Calculated properties

## InGaF4 (C2/c)
r2SCAN results
computed Eg: 2.32 eV

## Ba2YInTe5 (Cmc2_1)
HSE06 results
computed Eg: 1.40 eV
measured: band gap = 1.36 eV (powder, diffuse reflectance)

## K2Tl3Cl5 (C2/m)
HSE06 results
computed Eg: 3.31 eV

## CsBaRhF6 (F-43m)
HSE06 results
computed Eg: 4.64 eV

## Li3Rh2IrO6 (C2/m)
HSE06 results
computed Eg: 2.96 eV

## SrNiF5 (P2_12_12_1)
HSE06 results
computed Eg: 3.09 eV

## Na4PbGe2Te6 (C2)
HSE06 results
computed Eg: 1.54 eV

## Sr2GaUO6 (P2_1/c)
HSE06 results
computed Eg: 4.02 eV